Calculations on 3C-SiC (F-43m) (+3% biaxial strain in the (001) plane) with GW (G₀W₀@PBE) yield a calculated band gap of 1.62 eV. In experiments on unstrained SiC (β, sphalerite, F-43m), the band gap is 2.3 eV (298 K).

Calculations on ordered Ge0.875Si0.125 (P3m1) (under uniaxial strain of -0.75% in the [11-20] direction) with r2SCAN0 yield a calculated band gap of 1.59 eV.

With GW (G₀W₀@PBE), we obtain for Sn2PtS4Se2 (P-3m1) a calculated band gap of 0.77 eV.

Calculations on 2H-stannic sulfide (P-3m1) with LAK yield a calculated band gap of 1.86 eV. As measured, SnS2 (P-3m1) has a band gap of 2.3 eV (hexagonal).

With DFT-LDA, we obtain for Zn2SeTe (R3m) (+1.5% biaxial strain in the (0001) plane) a calculated band gap of 0.55 eV. Measurements on unstrained ZnSe0.5Te0.5 (alloy, F-43m) find a band gap of 2.12 eV.

With PW91, we obtain for ordered In0.75Ga0.25P0.25As0.75 (R3m) a calculated band gap of 0.00 eV.

With HSEsol, we obtain for In2GaP3 (P3m1) a calculated band gap of 1.35 eV.

Calculations on ordered BaZr0.5Ti0.5O3 (Fm-3m) (ε = +1.5% along [110], all other strain components zero) with DFT (r2SCAN) yield a calculated band gap of 2.72 eV. Measurements on unstrained BaZr0.5Ti0.5O3 (alloy, Pm-3m) find a band gap of 3.3 eV (diffuse reflectance).

With PBE0@PBE, we obtain for aluminium antimonate (AlSbO4) (P3221) a calculated band gap of 5.27 eV.

With r2SCAN0, we obtain for ordered InAl0.5Ga0.5O3 (R3) a calculated band gap of 4.97 eV.

Calculations on Na5H7Se4O18 (P-1) (-1.2% biaxial strain in the (010) plane) with HSE06@PBE yield a calculated band gap of 5.64 eV.

Calculations on ZnIn6GeN8 (P3m1) with hybrid DFT (HSE06) yield a calculated band gap of 0.58 eV.

Calculations on ordered Ge1.5Si1.5N4 (R3) (constrained to the Hf3Si3N8 lattice) with DFT (r2SCAN) yield a calculated band gap of 0.79 eV.

With PW91, we obtain for sodium manganese(III) oxide (NaMnO2) (P-1) a calculated band gap of 1.70 eV.

With PW91, we obtain for ordered Sr0.5Ca0.5SnO3 (P4/mmm) a calculated band gap of 1.23 eV.

With HSE06+D3(BJ), we obtain for ordered Mg0.25Zn0.75S0.5Se0.5 (Pm) (sheared by +3.6% between the [001] and [100] axes) a calculated band gap of 2.71 eV.

Calculations on ordered Ta0.5Nb0.5N (P-6m2) (under uniaxial strain of +2% in the [0001] direction) with DFT (PBE) yield a calculated band gap of 0.00 eV.

With GW (G₀W₀@LDA), we obtain for cubic SrTiO3 (Pm-3m) (-2.4% uniaxial strain along [110]) a calculated band gap of 3.30 eV. In experiments on unstrained SrTiO3 (Pm-3m), the band gap is 3.2 eV (powder, photoelectrochemical photocurrent spectrum).

Calculations on EuAu2Sn (Fm-3m) with DFT (PBEsol) yield a calculated band gap of 0.00 eV.

Calculations on WSSe (P-3m1) (P-3m1 atomic arrangement with 0% mixed pairs) with PBE0 yield a calculated band gap of 2.04 eV. Experimentally, WSSe (P3m1) has an optical gap of 1.9 eV (film, 1 layer, 0 K, photoluminescence).

With DFT (PBE), we obtain for W2CoPtP2 (Pmn21) (-1.5% biaxial strain parallel to (001)) a calculated band gap of 0.00 eV.

With HSE06@PBE, we obtain for Ruddlesden-Popper dibarium stannate a calculated band gap of 4.07 eV.

With HSE06@PBE, we obtain for a sheet of SnGeS2Se2 (-2% uniaxial strain along a shortest lattice vector) a calculated band gap of 0.86 eV.

With DFT-LDA, we obtain for CaRhO3 (Cmcm) a calculated band gap of 0.00 eV.

With HSE06@PBE, we obtain for InGaAlSb3 (Cm) (initial structure: Cm (No. 8), variant 2) a calculated band gap of 0.94 eV.

Calculations on NiAs-type IrSn (under uniaxial strain of +1.5% in the [1-100] direction) with DFT (PBEsol) yield a calculated band gap of 0.00 eV.

With DFT (r2SCAN), we obtain for CdHgSTe (Pmm2) (-1% biaxial strain in the (001) plane) (remark: doubtful: the gap is so narrow that the bands may be crossed or inverted) a calculated band gap of 0.11 eV.

Calculations on chalcopyrite BeSiAs2 (I-42d) with HSE06@PBE yield a calculated band gap of 1.67 eV.

Calculations on GeSi2O6 (C2) (+3% (001) biaxial strain, out-of-plane dimension fixed) with DFT (PBE) yield a calculated band gap of 4.23 eV.

With PBEsol0, we obtain for B1 barium monotelluride a calculated band gap of 2.73 eV.

Calculations on griceite (lithium fluoride) (at 10 GPa) with HSE06@PBE yield a calculated band gap of 12.68 eV. Measurements on LiF (Fm-3m) at ambient pressure find a band gap of 13.7 eV (single crystal, optical absorption).

Calculations on TiMoSi2 (Pmm2) with rSCAN yield a calculated band gap of 0.00 eV.